NbIrCo$_{4}$ in F$\bar{4}$3m was studied in r²SCAN+rVV10, where its formation enthalpy equals -0.20 eV per atom.
Within HISS, Sc$_{4}$AgAl$_{3}$ in I4/mmm is found to have an average volume per atom of 19.6 Å^3/atom.
Within r²SCAN+SOC, InGeGaTe$_{3}$ in I4mm is found to have an average volume per atom of 28.2 Å^3/atom.
Cs2H2FI3 in Fmm2 was studied in PET-MAD-S 1.6+D3(BJ) (machine-learned potential), where its formation enthalpy equals -1.42 eV per atom.
Within DFT-HSE06, Ca$_{2}$AgIn in Fm$\bar{3}$m is found to have an average volume per atom of 27.5 Å^3/atom.
Within r²SCAN+D3(BJ)-ATM+SOC, Sr$_{2}$Ca$_{2}$Mg$_{2}$P$_{2}$BiSb in Cm is found to have a calculated electronic band gap of 0.87 eV.
Within optPBE-vdW, Zr$_{2}$Te in P6$_{3}$/mmc (in the unit cell of Zr$_{2}$Se) is found to have a density of states within about 0.2 eV of the Fermi energy of 0.419 states/eV per atom.
Co$_{2}$SnGe$_{2}$ in P$\bar{3}$m1 was studied in SevenNet-l3i5 (machine-learned potential), where its Voigt–Reuss–Hill shear modulus equals 23.05 GPa, its isotropic Young's modulus in the Voigt–Reuss–Hill (VRH) scheme equals 64.43 GPa, its elastic stiffness constant C$_{11}$ equals 136.7 GPa, its elastic stiffness constant C$_{12}$ equals 77.78 GPa, its elastic stiffness constant C$_{13}$ equals 84.02 GPa and its elastic stiffness constant C$_{33}$ equals 197.7 GPa.
Bi$_{2}$GeO$_{5}$ in Cmc2$_{1}$ was studied in DFT-PBEsol (remark: without LO-TO splitting), where its highest phonon wavenumber at q = 0 (without LO–TO splitting) equals 799 cm^-1.
H$_{6}$O$_{2}$ICl in R3m was studied in vdW-DF-C09 (remark: doubtful: it relaxed to a cell whose proportions differ from the given one's by over 8%), where its formation enthalpy equals -0.96 eV per atom.
Within DFT-r2SCAN, CrP in Cmcm is found to have a minimum optical phonon frequency ω$_{min}$ at the Γ point (imaginary modes negative) of 121.9 cm^-1.
Au$_{2}$MnGeS$_{4}$ in I$\bar{4}$ was studied in HISS, where its conduction-band effective mass equals 0.20 m_0.
BaLi2HfSe3S in Cm was studied in AM05, where its harmonic average of the effective mass of holes over crystal directions equals 0.786 m_0.
Within DFT-r2SCAN, Sn$_{2}$AuI$_{7}$ in P$\bar{1}$ (remark: doubtful) is found to have a conduction-band effective mass of 0.68 m_0.
Hf$_{2}$Cr$_{3}$Mn in R$\bar{3}$m (+3.6% uniaxial deformation along [11$\bar{2}$0], cell otherwise fixed) was studied in DFT-HSE06 (remark: without LO-TO splitting), where its highest phonon wavenumber at q = 0 (without LO–TO splitting) equals 323 cm^-1.
Within DFT-HSE06, TiNiCuAl in F$\bar{4}$3m (-1% isotropic strain within the (001) plane) is found to have a calculated electronic band gap of 0.00 eV.
Within DFT-r2SCAN, LiAgF$_{2}$ in P6$_{3}$/mmc is found to have a minimum optical phonon frequency ω$_{min}$ at the Γ point (imaginary modes negative) of 45.65 cm^-1, a direction-averaged optical dielectric constant of 3.152, a direction-averaged n(0) of 1.775 and a signed birefringence (n$_{ε}$ − n$_{ω}$) of -0.093.
NaLi3B2F10 in C2/m (+1% biaxial strain in the (001) plane, other dimensions held) was studied in DFT-HSE06, where its nearest-neighbor distance averaged over all atoms equals 1.621 Å, its smallest first-neighbour distance of fluorine equals 1.391 Å and its maximum first-shell bond length around fluorine equals 2.002 Å.
La2Ag2SiZn in P3m1 was studied in DFT-r2SCAN, where its formation enthalpy equals -0.44 eV per atom.
Within DFT-r2SCAN, triclinic AgGaGeSeS3 in P1 is found to have a calculated electronic band gap of 2.10 eV.
Cu$_{2}$ZnSiS$_{2}$Se$_{2}$ in Fmm2 (-3% isotropic strain within the (001) plane) was studied in DFT-PBEsol, where its total energy per atom referenced to zero strain equals 10.96 meV/atom and its average of the two in-plane principal stresses (tension taken as positive) equals -3.140 GPa.
RbKAuAs in P2$_{1}$/m (-1.5% isotropic strain within the (010) plane) was studied in DFT-PBEsol, where its total energy per atom referenced to zero strain equals 1.990 meV/atom and its average of the two in-plane principal stresses (tension taken as positive) equals -0.707 GPa.
Within DFT-r2SCAN, AuLi$_{2}$Zn in F$\bar{4}$3m is found to have a formation enthalpy of -0.44 eV per atom.
In experiments on unstrained ZnGeN2 (Pna21), the band gap is 3.3 eV (approximate value). Within N12, ZnGeN2 in I-42d (+1% biaxial strain in the (001) plane) is found to have a calculated smallest valence-to-conduction band gap at the same k-point of 1.931 eV.
Within DFT-PBEsol, VIrSn in F$\bar{4}$3m (remark: doubtful) is found to have a direction-averaged optical dielectric constant of 33.09, a directionally averaged lattice thermal conductivity κ$_{L}$ at 300 K of 13.11 W/(m K), an average κ$_{L}$ at 300 K (isotopically pure) of 13.25 W/(m K) and a direction-averaged n(0) of 5.752.
Within DFT-PBEsol, SrLaZn2Si2 in P-3m1 is found to have a resistivity ρ at 300 K of 62.2 μΩ-cm.
As measured, unstrained SiC (3C, F-43m) has an electronic permittivity of 6.5. As measured, unstrained SiC (6-layer polytype, P63mc) has a size of the birefringence of 0.043 (at 589 nm, Thibault's sodium-light value). As measured, unstrained SiC (moissanite, P63mc) has a refractive index of 2.69 (single crystal). 10H-SiC in P3m1 (-0.5% axial strain in the [0001] direction) was studied in DFT-PBEsol, where its minimum optical phonon frequency ω$_{min}$ at the Γ point (imaginary modes negative) equals 89.79 cm^-1, its direction-averaged optical dielectric constant equals 7.175, its direction-averaged n(0) equals 2.679 and its signed birefringence (n$_{ε}$ − n$_{ω}$) equals 0.045.
Zr$_{3}$C in C2/m was studied in DFT-r2SCAN, where its cell length a equals 5.665 Å, its b-axis lattice constant equals 10.10 Å, its c lattice constant equals 3.350 Å, its mass density equals 6.139 g/cm^3, its nearest-neighbor distance averaged over all atoms equals 2.287 Å and its mean bond length at the Zr site for 2-fold coordination equals 2.288 Å.
IrB in P-6m2 was studied in MACE-MPA-0 (machine-learned potential), where its average volume per atom equals 10.7 Å^3/atom.
Experiment gives unstrained BaBiO3 (R-3) a = 6.179, c = 15.039 Å (diffraction). Experiment gives unstrained BaBiO3 (orthorhombic) a density of 7.88 g/cm³. rhombohedral BaBiO$_{3}$ (+1.5% isotropic strain within the (11$\bar{2}$0) plane) was studied in DFT-r2SCAN, where its c lattice constant equals 15.19 Å, its mass density equals 7.814 g/cm^3 and its nearest-neighbor distance averaged over all atoms equals 2.269 Å.
Within DFT-r2SCAN, HfAu in P4/nmm is found to have an average volume per atom of 19.3 Å^3/atom.
Within DFT-PBEsol, Sr2CaPt3Si6 in C2/m is found to have an average volume per atom of 19.7 Å^3/atom.